First-principles data

1. AlNb2W3 (space group P4/mmm): PET-MAD-S 1.6 (machine-learned potential) (remark: without LO-TO splitting) maximum zone-center phonon frequency (no LO-TO splitting) 325 1/cm
2. rhombohedral Al2 B5 N6 P1 (space group #160), +3% isotropic strain within the (0001) plane: r²SCAN lattice strain Δd/d0 of the (0001) planes -0.782 %
3. monoclinic Cd2 Hg2 Se3 Te1 (space group #6): r²SCAN cell volume per atom 30.8 Å^3/atom
4. rhombohedral Hf2 Pt1 V3 (space group #166): r²SCAN ρλ along the c-axis 19.57 10⁻¹⁶ Ω m²
5. rhombohedral Cr1 Mn3 Mo2 (space group #166): MACE-MPA-0 (machine-learned potential) (remark: without LO-TO splitting) maximum zone-center phonon frequency (no LO-TO splitting) 253 1/cm
6. HfZrRu2Sb2 (space group P-4m2): MACE-MPA-0 (machine-learned potential) cell volume per atom 21.1 Å^3/atom
7. trigonal Be2 F6 Mg1 (space group #162): r²SCAN+rVV10 average electron effective mass 0.59 mₑ
8. orthorhombic B3 N2 P1 (space group #21): HSE computed Eg 2.40 eV
9. La2CoRhSi6 (space group Amm2): HSE formation energy from the elements -0.78 eV per atom
10. monoclinic C1 In3 N3 Si1 (space group #6): GGA-PBEsol (remark: doubtful) average high-frequency dielectric constant 7.951, direction-averaged n(0) 2.820
11. SrAl4O7 (space group C2/c), +1% biaxial strain in the (001) plane: SCAN+rVV10 cell volume per atom 13.2 Å^3/atom [experimental value: unstrained SrAl4O7 (C2/c): volume 13.03 Å³/atom (diffraction)]
12. rhombohedral S3 Te1 (space group #167): optB88-vdW cell volume per atom 22.0 Å^3/atom
13. MgZr3N4 (space group I4/mmm): LDA formation energy from the elements -2.01 eV per atom
14. tetragonal F1 Na2 Sb1 Sr1 (space group #123): GGA-PBEsol (remark: doubtful: two programs disagree under PBEsol) hole effective mass mh* harmonically averaged over directions 0.264 mₑ
15. orthorhombic As1 Be4 Na4 P3 (space group #44): PET-MAD-S 1.6+D3(BJ) (machine-learned potential) incompressibility 56 GPa
16. La4Sc (space group I4/m): GGA-PBEsol (remark: doubtful) phonon-limited in-plane resistivity ρab at 300 K 130.1 uOhm cm, ρph(300 K) along c 100.2 uOhm cm, total EPC strength λ 1.326, electron mean free path at 300 K 1.190 nm
17. Ni4PtAl5 (space group P4/mmm): MACE-MPA-0 (machine-learned potential) lowest optical phonon frequency at Γ (imaginary shown as negative) 59.90 1/cm
18. tetragonal Al2 Ru3 Ta1 Ti4 (space group #99): HSE density of electronic states g(E) within roughly 0.2 eV on either side of the Fermi level 0.734 states/eV per atom
19. rhombohedral In2 P2 Sr1 (space group #166): HSE computed Eg 0.85 eV
20. orthorhombic Ga3 N1 P2 (space group #21), lattice parameters set to Al3NP2 values: B3PW91 computed minimum direct band gap 1.373 eV
21. rhombohedral Cd1 Pb3 S1 Te3 (space group #160): PET-MAD-S 1.6 (machine-learned potential) C44 23.82 GPa, Voigt-Reuss-Hill Poisson ratio ν_VRH 0.321, polycrystalline longitudinal elastic wave velocity vl 2.995 km s⁻¹, polycrystalline transverse sound velocity 1.539 km s⁻¹, Debye temperature derived from elastic moduli 163.1 K
22. tetragonal Al3 Ga1 In2 Sb6 (space group #115): GGA-PBEsol hole effective mass mh* harmonically averaged over directions 0.084 mₑ, isotropic shear modulus μ (Hill approximation) 26.13 GPa, Hill-averaged Young's modulus 66.70 GPa, C11 89.84 GPa, C12 21.98 GPa
23. rhombohedral Mg1 Sc2 Se4 (space group #160): r²SCAN D_calc 3.883 g/cm3, mean nearest-neighbour distance 2.615 angstrom, cell parameter a 4.300 angstrom, c 34.46 angstrom, d_avg (Se site to first-shell neighbours) 2.680 angstrom
24. hexagonal In1 K1 O2 (space group #194): AM05 average high-frequency dielectric constant 3.862, direction-averaged n(0) 1.965, signed birefringence (nε − nω) -0.170